Calculated properties

According to PET-MAD-S 1.6+D3(BJ) (machine-learned potential), BaAs2Cl8 (C2/m) has a cell volume per atom of 27.6 Å^3/atom.
At the r2SCAN meta-GGA level, Cd3Hg2SSe4 (R3m) shows a cell volume per atom of 28.5 Å^3/atom.
According to DFT (PBEsol), scheelite-type LuVO4 (I41/a) (+0.8% uniaxial strain along [100]) has a cell volume per atom of 11.3 Å^3/atom. When unstrained LuVO4 (I41/amd) is measured, the volume is 12.80 Å³/atom (298 K, diffraction).
At the MACE-MPA-0 (machine-learned potential) level, Ni3Zn3Ga2 (Pmmm) shows a cell volume per atom of 12.8 Å^3/atom.
According to MACE-MPA-0 (machine-learned potential), Y4Ta3NbO16 (C2) has a cell volume per atom of 12.7 Å^3/atom.
According to DFT (PBEsol), Ta2MoSi2C5 (P3m1) (P3m1 order with 21% unlike pairs) has a cell volume per atom of 12.2 Å^3/atom.
At the LAK level, Ti2CrN3 (I4/mmm) shows a cell volume per atom of 9.6 Å^3/atom.
According to BEEF-vdW, Ca2Ag3Ga (R-3m) has a cell volume per atom of 23.0 Å^3/atom.
At the SevenNet-0 (machine-learned potential) level, IrRh2Pt12 (I4/m) shows a cell volume per atom of 15.5 Å^3/atom.
At the MS-B86bl level, Ti3SiO (Pm-3m) shows a cell volume per atom of 13.5 Å^3/atom.
According to vdW-DF-cx, BaCuO2 (Cmmm) has a cell volume per atom of 15.0 Å^3/atom.
At the HSE06 hybrid DFT level, Fe7Co (R-3m) shows a cell volume per atom of 12.1 Å^3/atom.